rhombohedral NaH3N3C3O3Cl (No. 160), -2.25% biaxial strain in the (0001) plane, other dimensions held by GW (G0W0@HSE06) (remark: doubtful: the step to a band edge, which was taken from another method's bands, may not hold here) → computed bandgap 8.90 eV
rhombohedral Al1 Ga2 N5 Sc2 (No. 160), at 9 GPa by r2SCAN (remark: without LO-TO splitting) → top zone-centre optical mode 765 1/cm
tetragonal Br2 Cl1 I1 Li4 (No. 82) by PBEsol → computed bandgap 4.43 eV
tetragonal F2 Sr2 Te2 Zn1 (No. 115) by PBEsol (remark: doubtful) → mh* (harmonic average over directions) 0.541 m0
orthorhombic Al2 As3 Ga2 Sb1 (No. 35), +2% uniaxial strain along [010] by PBEsol → lowest zone-center optical phonon frequency (negative if imaginary) 64.76 1/cm
monoclinic Ca1 Pb2 Sn1 Te4 (No. 10), -1.2% uniaxial strain along [001] by HSE06 → cell parameter a 7.952 Å, b-axis lattice constant 4.568 Å, c 7.818 Å, ρ_calc 6.721 g/cm³, average nearest-neighbor distance 3.202 Å, shortest Pb–neighbor distance in the first coordination shell 3.254 Å
monoclinic Hg1 Mn3 Te4 (No. 6) by SevenNet-l3i5 (machine-learned potential) (remark: not the ground state) → lowest zone-center optical phonon frequency (negative if imaginary) 23.04 1/cm
hexagonal Mo3 Se8 W1 (No. 187) by LDA (remark: doubtful: it includes the strain energy of another functional's geometry) → heat of formation -0.69 eV/atom
Si3C (P63mc) by GFN1-xTB (tight binding) → cell volume per atom 16.3 Å³ per atom
monoclinic As1 In4 P3 (No. 8) by r2SCAN+D4 → cell volume per atom 26.2 Å³ per atom
tetragonal Al7 Rh1 (No. 123) by r2SCAN+SOC → average DOS within approximately ±0.2 eV of the Fermi level 0.323 states/eV per atom
Ge3Sb2S6 (R3m) by r2SCAN+rVV10 → heat of formation -0.25 eV/atom
orthorhombic As1 Ca2 Cl1 Mg2 Se2 (No. 44) by PET-OMAD-S (machine-learned potential) → heat of formation -1.48 eV/atom
tetragonal As2 Nb1 Si2 Ti1 (No. 99) by r2SCAN+SOC → computed bandgap 0.00 eV
Ti3NbC2N2 (Cmmm) by HSE06 → average DOS within approximately ±0.2 eV of the Fermi level 0.286 states/eV per atom
Sc4HfTiCo6 (I4/mmm) by r2SCAN (remark: doubtful) → computed bandgap 0.00 eV
orthorhombic Ir5 Si1 (No. 65) by r2SCAN → lowest zone-center optical phonon frequency (negative if imaginary) 81.81 1/cm
PdTeO4 (C2/c) by PBEsol (remark: doubtful) → mh* (harmonic average over directions) 3.823 m0
rock salt ScN, -1.5% biaxial strain in the (110) plane by HSE06 → computed bandgap 0.77 eV; vs experiment: unstrained ScN (Fm-3m): band gap = 0.9 eV
tetragonal Mo1 Ru1 Ta1 W1 (No. 99), on the lattice of TiTaMoRu by MS0 → average DOS within approximately ±0.2 eV of the Fermi level 0.584 states/eV per atom, mean Fermi speed 4.063 10⁵ m/s
orthorhombic Mg1 Te6 Zn5 (No. 25) by PBEsol → polycrystalline transverse sound velocity 1.978 km s⁻¹, ΘD (elastic) 214.9 K
tetragonal Cu1 Hf1 Pd1 (No. 107) by PBEsol → bulk modulus 168 GPa
TaMoIr2 (Cmmm) by r2SCAN+SOC → average DOS within approximately ±0.2 eV of the Fermi level 0.708 states/eV per atom, mean Fermi speed 5.333 10⁵ m/s
tetragonal O4 V1 Y1 (No. 141), at 3 GPa by rev-vdW-DF2 → computed bandgap 2.90 eV; vs experiment: O4 V1 Y1 (zircon, I41/amd) at ambient pressure: band gap = 3.8 eV (single crystal, optical absorption and reflectance)
hexagonal InN by PBEsol on HSE06 bands+SOC → mean mobility of electrons over crystal directions at 300 K 6134 cm²/Vs, basal-plane electron mobility at 300 K 6277 cm²/Vs, μe along c at 300 K 5847 cm²/Vs, direction-averaged hole drift mobility at 300 K 55.05 cm²/Vs, basal-plane μp at 300 K 58.30 cm²/Vs, c-axis hole mobility at 300 K 48.57 cm²/Vs; vs experiment: electron mobility = 3200 cm²/(V s) (wurtzite, 298 K, low doping), electron mobility = 3200 cm²/(V s) (wurtzite), electron mobility = 3300 cm²/(V s), hole mobility = 30 cm²/(V s) (wurtzite, 300 K)
chalcopyrite AgAlTe2, -0.8% biaxial strain in the (110) plane by PBEsol → lowest zone-center optical phonon frequency (negative if imaginary) 30.18 1/cm
orthorhombic At1 O2 Sb1 (No. 63), +1% biaxial strain in the (001) plane by HSE06+D3(BJ) → cell volume per atom 19.4 Å³ per atom
V3Pt5 (Amm2) by PET-OMat-S (machine-learned potential) (remark: without LO-TO splitting) → top zone-centre optical mode 240 1/cm
orthorhombic Nb1 V1 W2 (No. 65) by HSE06 → cell volume per atom 15.5 Å³ per atom
YScIn2N4 (Pmm2) by HSE06 → computed bandgap 2.48 eV
hexagonal N1 Pd1 V2 (No. 194), on the lattice of Ti2PdN by MS2 → average DOS within approximately ±0.2 eV of the Fermi level 0.703 states/eV per atom
tetragonal Mg1 Rh2 W1 (No. 123), +1.5% biaxial strain in the (100) plane by HSE06 → average DOS within approximately ±0.2 eV of the Fermi level 0.474 states/eV per atom, mean Fermi speed 6.630 10⁵ m/s, mean biaxial stress (tension positive) 5.572 GPa